r2SCAN predicts that Heusler Ga2IrLi has a mean atomic volume of 13.7 Å³ per atom. Experiment gives it a volume of 13.53 Å³/atom (diffraction).

PBEsol predicts that C2ScTa (#166) has a mean atomic volume of 11.4 Å³ per atom.

PBEsol predicts that NaSSb (#11) has a mean atomic volume of 28.2 Å³ per atom.

PET-OMat-S+D3(BJ) (machine-learned potential) predicts that Al4NP3 (#38) has a mean atomic volume of 17.4 Å³ per atom.

vdW-DF-cx gives HfWPt4 (Pmmm) a mean atomic volume of 15.8 Å³ per atom.

PBEsol gives lonsdaleite (C) a mean atomic volume of 5.6 Å³ per atom. When it is measured, the volume is 5.56 Å³/atom (diffraction).

HISS+SOC predicts that PdPtB2 (I-4m2) (at 4.5 GPa) has a mean atomic volume of 12.9 Å³ per atom.

HSE06 predicts that ordered SnS1.75Te0.25 (#160) has a mean atomic volume of 24.9 Å³ per atom.